| formula | symmetry | case | theory | remark | result | measured |
|---|---|---|---|---|---|---|
| rutile vanadium dioxide | P42/mnm | -1.5% uniaxial strain along [110] | MN15-L | - | density of states within about 0.2 eV of the Fermi level 0.418 states/eV per atom; spin polarisation near the Fermi level 100 %; largest spin moment on one atom 1.265 μB | - |
| Ta2Cr | I4/mmm | -0.5% uniaxial strain along [110] | v2-sregTM | - | density of states within about 0.2 eV of the Fermi level 1.158 states/eV per atom; mean Fermi velocity 3.694 10⁵ m/s | - |
| CoPt5Zn4 | P4/mmm | - | r2SCAN+rVV10 | doubtful: the run may have ended in a false, metastable or unconverged electronic or spin state | density of states within about 0.2 eV of the Fermi level 0.317 states/eV per atom; spin polarisation near the Fermi level -28.82 %; orbital moment of the most magnetic element 0.110 μB | - |
| MgNi5Sn | P4/mmm | on the lattice of MgPd5Sn | BLYP | - | density of states within about 0.2 eV of the Fermi level 1.225 states/eV per atom; spin polarisation near the Fermi level -55.41 %; largest spin moment on one atom 0.385 μB | - |
| Ba3Ga4Pb2 | C2/m | - | DFT (r2SCAN) | - | density of states within about 0.2 eV of the Fermi level 0.381 states/eV per atom | - |
| Y2Mg3Si2 | C2/m | - | DFT (r2SCAN) | - | density of states within about 0.2 eV of the Fermi level 0.489 states/eV per atom; shear modulus (Hill average) 49.32 GPa; Young's modulus (Hill average) 118.0 GPa; Poisson's ratio (Hill average) 0.196; longitudinal speed of sound in a polycrystal 6.289 km/s; transverse speed of sound in a polycrystal 3.868 km/s | - |
| VScO3 | P63/mmc | - | DFT-LDA | - | density of states within about 0.2 eV of the Fermi level 0.930 states/eV per atom; spin polarisation near the Fermi level 100 %; largest spin moment on one atom 1.656 μB | - |
| La4RuAg3 | Pmm2 | - | DFT (PBEsol) | - | density of states within about 0.2 eV of the Fermi level 0.836 states/eV per atom; shear modulus (Hill average) 14.79 GPa; Young's modulus (Hill average) 40.92 GPa; Poisson's ratio (Hill average) 0.383; longitudinal speed of sound in a polycrystal 3.168 km/s; transverse speed of sound in a polycrystal 1.379 km/s | - |
| Co3Ga2In2 | R-3m | - | N12 | - | density of states within about 0.2 eV of the Fermi level 0.861 states/eV per atom | - |
| NbIr2Al | Fm-3m | - | SCAN | - | density of states within about 0.2 eV of the Fermi level 1.299 states/eV per atom; mean Fermi velocity 2.541 10⁵ m/s | - |
| HfRhIn5 | P4/mmm | at 2 GPa | DFT-LDA | - | density of states within about 0.2 eV of the Fermi level 0.401 states/eV per atom | - |
| MoCd6 | Fm-3m | - | vdW-DF-cx | doubtful | density of states within about 0.2 eV of the Fermi level 0.694 states/eV per atom; spin polarisation near the Fermi level -16.98 %; largest spin moment on one atom 0.141 μB | - |
| Mg2Co2Sn | P4/mbm | - | PBEsol+SOC | - | density of states within about 0.2 eV of the Fermi level 0.682 states/eV per atom; largest spin moment on one atom 0.480 μB; largest orbital moment on one atom, in size 0.015 μB | - |
| ZrNb3Si2 | Fmm2 | - | DFT (r2SCAN) | - | density of states within about 0.2 eV of the Fermi level 0.626 states/eV per atom | - |
| Ni3Sb | I4/mmm | - | DFT-LDA | - | density of states within about 0.2 eV of the Fermi level 0.744 states/eV per atom; mean Fermi velocity 3.958 10⁵ m/s | - |
| LaCoPtSi2 | P4/nmm | on the lattice of LaIrPtSi2 | r2SCAN+rVV10 | - | density of states within about 0.2 eV of the Fermi level 0.502 states/eV per atom; spin polarisation near the Fermi level 2.52 %; largest spin moment on one atom 0.799 μB | - |
| CoRh | Pnma | - | r2SCAN+rVV10 | - | density of states within about 0.2 eV of the Fermi level 0.749 states/eV per atom; spin polarisation near the Fermi level -56.38 %; largest spin moment on one atom 2.133 μB | - |
| NpP | P63/mmc | - | DFT (PBEsol) | - | density of states within about 0.2 eV of the Fermi level 2.327 states/eV per atom; mean Fermi velocity 1.007 10⁵ m/s; spin polarisation near the Fermi level 80.18 %; largest spin moment on one atom 3.221 μB | NpP (Fm-3m): ordered moment = 2.2 μB (for Np) |
| Mo3Sn | Pm-3n | on the lattice of Cr3Sn | optB86b-vdW | - | density of states within about 0.2 eV of the Fermi level 0.388 states/eV per atom | - |
| fcc platinum | - | -3.6% uniaxial strain along [001] | LAK | - | density of states within about 0.2 eV of the Fermi level 1.818 states/eV per atom; mean Fermi velocity 4.065 10⁵ m/s; energy relative to the unstrained cell 3.626 meV/atom; uniaxial stress, positive in tension -2.194 GPa | - |
| YFe2Ge2 | I4/mmm | on the lattice of YPt2Ge2 | vdW-DF-cx | - | density of states within about 0.2 eV of the Fermi level 1.290 states/eV per atom; spin polarisation near the Fermi level -41.63 %; largest spin moment on one atom 1.852 μB | - |
| Mg2HfBiO6 | R3 | +1.2% biaxial strain in the (0001) plane | rSCAN | - | density of states within about 0.2 eV of the Fermi level 0.486 states/eV per atom | - |
| Sr2RhFeSi2 | P-4m2 | - | DFT (PBEsol) | - | density of states within about 0.2 eV of the Fermi level 0.740 states/eV per atom | - |
| MgNi2Sb | Fm-3m | - | DFT (PBEsol) | - | density of states within about 0.2 eV of the Fermi level 0.417 states/eV per atom; mean Fermi velocity 6.319 10⁵ m/s; shear modulus (Hill average) 46.79 GPa; Young's modulus (Hill average) 125.1 GPa; elastic constant C11 159.0 GPa; elastic constant C12 112.5 GPa | - |